DFT results

Boltzmann equation in r2SCAN gives Cu<sub>2</sub>SiTe<sub>3</sub> (space group Cmc2<sub>1</sub>) (temperature: 300) a κ<sub>l</sub>,avg (300 K, phonon BTE, r2SCAN) of 6.76 W m⁻¹ K⁻¹, a lattice thermal conductivity along the least conductive direction at 300 K (BTE, r2SCAN) of 6.43 W m⁻¹ K⁻¹, a lattice thermal conductivity anisotropy ratio κ<sub>max</sub>/κ<sub>min</sub> at 300 K (BTE, r2SCAN) of 1.09, a ⟨Γ/ω⟩ (phonon BTE, r2SCAN, 300 K) of 1.19 % and an off-diagonal fraction κ<sub>OD</sub>/κ<sub>L</sub> at 300 K (BTE, r2SCAN) of 1.20 %.
r2SCAN+rVV10 gives LiSbSe<sub>2</sub> (space group Fd-3m) a density ρ of 5.21 g/cm³, an E<sub>hull</sub> (compound itself excluded from the hull) of 13 meV per atom and a cohesive energy of 3.16 eV atom⁻¹.
r2SCAN+U gives AlV<sub>3</sub>O<sub>6</sub>F<sub>2</sub> (space group Pmmn) (remark: the magnetic order is undecided) a total magnetic moment per atom of 0.3 Bohr magnetons per atom.
HSE06 gives the mercury telluride HgTe<sub>6</sub> (space group C2) a theoretical smallest direct gap of 1.24 eV.
Experimentally, MnB (Pnma) has a band gap of 0 eV (a metal, no gap). r2SCAN gives the manganese boride MnB (space group I4<sub>1</sub>/amd) a theoretical VBM–CBM gap of 0.0 eV.
Experimentally, HfNi3 (P63/mmc) has a formation enthalpy of -200 kJ/mol. r2SCAN predicts that intermetallic HfNi<sub>3</sub> (space group Pm-3m) has a heat of formation of -0.5 eV atom⁻¹.
r2SCAN+rVV10 predicts that BaNiP<sub>2</sub>O<sub>7</sub> (space group Pnma) has a compression modulus of 45 GPa.
r2SCAN predicts that the (11-20) face of intermetallic Hf<sub>2</sub>IrAl<sub>3</sub> (space group P6<sub>3</sub>/mmc) has a surface energy σ of 2.0 J/m2.
r2SCAN predicts that the magnesium aluminum boride Mg<sub>3</sub>Al<sub>2</sub>B<sub>10</sub> (space group P6/mmm) has a heat of formation of -0.2 eV atom⁻¹.
r2SCAN+U gives Au3Cr7O12 (space group P-62m) (remark: the magnetic order is undecided) a maximum local moment m<sub>max</sub> of 2.45 Bohr magnetons, a magnetisation μ<sub>0M</sub> of 0.00 T and a magnetic energy difference ΔE = E<sub>other</sub> − E<sub>FM</sub> (lowest-energy other order) of -37.2 meV per magnetic atom.
r2SCAN predicts that BaTiO(BO3)F (space group P1) has a shear modulus μ of 32 GPa and a Young's modulus of elasticity of 83 GPa.
PBEsol predicts that intermetallic HfPt<sub>2</sub>Be<sub>8</sub> (space group R3m) has a theoretical smallest direct gap of 0.64 eV.
Boltzmann equation in PET-MAD, on a structure that the potential relaxed and DFT didn't predicts that Cu<sub>3</sub>Sc<sub>3</sub>Te<sub>2</sub>Se<sub>4</sub> (space group P31m) (temperature: 300) has an average lattice thermal conductivity at 300 K from the Boltzmann transport equation with a machine-learned potential of 2.37 W m⁻¹ K⁻¹, a lattice thermal conductivity along the most conductive direction at 300 K from the Boltzmann transport equation with a machine-learned potential of 2.61 W m⁻¹ K⁻¹, a LTC in the most thermally resistive direction at 300 K from the phonon Boltzmann equation with MLIP force constants of 1.89 W m⁻¹ K⁻¹, a ratio of maximum to minimum directional lattice thermal conductivity at 300 K from the Boltzmann transport equation with a machine learning interatomic potential of 1.39, a κ<sub>L</sub>,avg (300 K, isotopically pure, BTE, MLIP) of 2.38 W m⁻¹ K⁻¹ and a mean relative phonon linewidth at 300 K (BTE, machine-learning potential) of 3.70 %.
LDA gives FeBe4Al (space group F-43m) a theoretical VBM–CBM gap of 0.0 eV.
strained cells' levels (r2SCAN, without spin-orbit coupling) predicts that HgCd7S16 (space group R-3) (temperature: 900, bands: hse06, carriers: electrons, doping: 19) has a conduction-band deformation potential of 3.6 eV.
r2SCAN+rVV10 predicts that NaAu4Ga2 (space group P21/c) has a shear modulus μ of 28 GPa and a Young's modulus of elasticity of 76 GPa.